{"formula": "Na3Ba2B6O12F", "sg": "P63/m", "xc": "r²SCAN shifted to the HSE06 gap", "refractive index at 589 nm (across c)": 1.63, "refractive index at 589 nm (along c)": 1.55}
{"formula": "Mg2Rh3Ga", "sg": "P-3m1", "xc": "DFT (r2SCAN)", "remark": "metallic, and in good metals electrons carry most of the heat", "bulk over shear modulus": 1.90, "longitudinal sound speed [km/s]": 5.66, "transverse sound speed [km/s]": 3.15, "mean sound speed [km/s]": 3.51, "Debye temperature [K]": 432, "minimum lattice thermal conductivity [W/(m K)]": 1.1}
{"formula": "AuGeAs2", "sg": "I-42d", "xc": "DFT (r2SCAN)", "reflectance (450 nm) [%]": 34, "reflectance (550 nm) [%]": 37, "reflectance (633 nm) [%]": 43, "reflectance (650 nm) [%]": 45}
{"formula": "Hg3Te2Cl2", "sg": "I2_13", "xc": "hybrid DFT (HSE06)", "computed least direct gap [eV]": 2.86, "computed band gap with spin-orbit coupling [eV]": 2.72, "computed least direct gap with spin-orbit coupling [eV]": 2.72, "measured": "smallest direct gap = 2.82 eV (295 K, absorption edge), band gap = 3.0 eV"}
{"formula": "BaRu(BO3)2", "sg": "R-3", "case": "Mössbauer hyperfine parameters of 99Ru", "xc": "DFT (r2SCAN)", "isomer shift against Ru metal (Ru) [mm/s]": -0.30, "quadrupole coupling (Ru) [mm/s]": -1.63, "field gradient Vzz (Ru) [×10²¹ V/m²]": -21.0, "field gradient's asymmetry (Ru)": 0.00}
{"formula": "Ba2SrMgO", "sg": "P4/mmm", "xc": "r²SCAN+rVV10", "field gradient Vzz (O) [×10²¹ V/m²]": -0.79, "field gradient's asymmetry (O)": 0.00, "quadrupole coupling size (O) [MHz]": 0.491, "highest NQR line (O) [MHz]": 0.147}
{"formula": "C5H8Cl3MnNO", "sg": "P21/c", "xc": "r²SCAN+rVV10", "mean spins with what they induce (Mn) [μB]": 5}
{"formula": "TlCe2CuS4", "sg": "Cmcm", "xc": "DFT (r2SCAN)", "field gradient Vzz (Tl) [×10²¹ V/m²]": 5.12, "field gradient's asymmetry (Tl)": 0.33, "field gradient Vzz (Cu) [×10²¹ V/m²]": -1.43, "field gradient's asymmetry (Cu)": 0.38, "quadrupole coupling size (Cu) [MHz]": 7.62, "highest NQR line (Cu) [MHz]": 3.90}
{"formula": "YMg2Rh4Sn", "sg": "R-3m", "case": "Mössbauer hyperfine parameters of 119Sn", "xc": "DFT (r2SCAN)", "isomer shift against CaSnO3 or SnO2 (Sn) [mm/s]": 1.29, "quadrupole splitting (Sn) [mm/s]": 0.30, "field gradient Vzz (Sn) [×10²¹ V/m²]": -3.58, "field gradient's asymmetry (Sn)": 0.00}
{"formula": "Ba4Cu6F19", "sg": "I23", "xc": "r²SCAN+U", "site moments (Cu) [μB]": 0.68}
{"formula": "Mn3O4F2", "sg": "P2_1/c", "xc": "r²SCAN+U", "volume [Å³/atom]": 10.5}
{"formula": "RhSbS4", "sg": "C2/m", "xc": "r²SCAN+rVV10 shifted to the HSE06 gap", "refractive index at 589 nm (at 43° from a)": 3.75, "refractive index at 589 nm (at 32° from c)": 4.36, "refractive index at 589 nm (along b)": 4.43}